Calculated properties

| crystal | symmetry | system | method | remark | theoretical band gap Eg [eV] | measured |
|---|---|---|---|---|---|---|
| In4AlPSb4 | Imm2 | - | HSE06 | - | 0.35 | - |
| YGa2AlN4 | I-4 | - | DD-RSH-CAM | - | 3.53 | - |
| CrRu2Rh6 | C2/m | +2.4% biaxial strain parallel to (001), zero out-of-plane strain | HSEsol | - | 0.00 | - |
| Sc3CoAg2 | Cmmm | -1.2% equibiaxial strain in (001) | r2SCAN+rVV10 | - | 0.00 | - |
| Sr2BaBN3 | P4/mmm | - | sX-LDA | - | 0.32 | - |
| YRuO3 | Pnma | - | r2SCAN | - | 0.00 | band gap = 0.07 eV (temperature dependence of resistivity) |
| TiSSe | - | two-dimensional structure, uniaxial strain εyy = +4%, y in-plane and ⊥ shortest lattice vector | WC | - | 0.00 | - |
| RbIrSbO6 | P312 | - | r2SCAN | doubtful: the gap is so narrow that the bands may be crossed or inverted | 0.10 | - |